First-principles data

We ran DFT-PBE on hexagonal titanium diboride (remark: doubtful) and found that its free-carrier plasma energy averaged over all directions is 3.571 eV, its ωp (basal plane) is 3.675 eV and its intraband plasma frequency ωp (E ∥ c) is 3.355 eV.
We ran DFT-PBEsol on rocksalt lanthanum monoantimonide (Fm-3m) (remark: doubtful) and found that its free-carrier plasma energy averaged over all directions is 1.726 eV and its direction-averaged ρλ is 88.03 10⁻¹⁶ Ω m².
We ran DFT-PBE on Cu3Pt (Pm-3m) (external pressure of 7.5 GPa) and found that its free-carrier plasma energy averaged over all directions is 6.626 eV and its direction-averaged ρλ is 8.836 10⁻¹⁶ Ω m².
We ran DFT-PBE on rhombohedral Bi (R-3m) and found that its free-carrier plasma energy averaged over all directions is 2.198 eV and its ωp (basal plane) is 2.356 eV.
We ran DFT-PBE on Al3Rh (Pm-3m) and found that its free-carrier plasma energy averaged over all directions is 5.615 eV, its direction-averaged ρλ is 12.46 10⁻¹⁶ Ω m², its ν_VRH is 0.351, its longitudinal acoustic velocity (polycrystalline average) is 6.142 km/s, its polycrystalline shear wave velocity is 2.942 km/s and its elastic Debye temperature θD is 403.5 K.
When Pb3La (Pm-3m) (constrained to the LaIn3 lattice) is calculated with DFT-PBE, the free-carrier plasma energy averaged over all directions is 6.728 eV and the direction-averaged ρλ is 10.33 10⁻¹⁶ Ω m².
We ran DFT-PBE on Sn3Au (Pm-3m) and found that its free-carrier plasma energy averaged over all directions is 7.676 eV and its direction-averaged ρλ is 10.03 10⁻¹⁶ Ω m².
When body-centered cubic strontium is calculated with TPSS (remark: doubtful), the free-carrier plasma energy averaged over all directions is 2.498 eV.
We ran DFT-PBE on WZrC (P3m1) (remark: doubtful) and found that its free-carrier plasma energy averaged over all directions is 1.501 eV.
When lanthanum tristannide (LaSn3) (Pm-3m) (constrained to the LaPb3 lattice) is calculated with DFT-PBE, the free-carrier plasma energy averaged over all directions is 6.401 eV and the direction-averaged ρλ is 10.41 10⁻¹⁶ Ω m².
When AgCuSn2 (Pmm2) (on the lattice of AgCuAl2) is calculated with DFT-PBEsol (remark: doubtful), the free-carrier plasma energy averaged over all directions is 9.987 eV.
We ran DFT-PBEsol on FePt2Co (R-3m) and found that its free-carrier plasma energy averaged over all directions is 6.425 eV, its ωp (basal plane) is 7.222 eV, its intraband plasma frequency ωp (E ∥ c) is 4.418 eV, its direction-averaged ρλ is 7.166 10⁻¹⁶ Ω m², its ρλ perpendicular to the c-axis is 5.693 10⁻¹⁶ Ω m² and its c-axis resistivity scaling figure of merit (ρ0λ) is 14.85 10⁻¹⁶ Ω m².
When PtCo (Pmma) is calculated with DFT-PBEsol, the free-carrier plasma energy averaged over all directions is 6.250 eV, the direction-averaged ρλ is 6.389 10⁻¹⁶ Ω m², the ν_VRH is 0.337, the longitudinal acoustic velocity (polycrystalline average) is 4.790 km/s, the polycrystalline shear wave velocity is 2.378 km/s and the elastic Debye temperature θD is 338.6 K.
When D022 NbAl3 (I4/mmm) is calculated with DFT-PBEsol (remark: doubtful), the free-carrier plasma energy averaged over all directions is 1.654 eV and the c-axis resistivity scaling figure of merit (ρ0λ) is 64.56 10⁻¹⁶ Ω m².
We ran DFT-PBE on B2 AlIr (Pm-3m) (external pressure of 8 GPa) and found that its free-carrier plasma energy averaged over all directions is 4.390 eV and its direction-averaged ρλ is 23.05 10⁻¹⁶ Ω m².
Experimentally, PtSe2 (P-3m1) has a plasma energy of 1.09 eV (in the basal plane, at 10 K, from infrared reflectivity, on a single crystal). When CdI2-type platinum(IV) selenide is calculated with PBE+D3(BJ) (remark: doubtful), the free-carrier plasma energy averaged over all directions is 2.943 eV.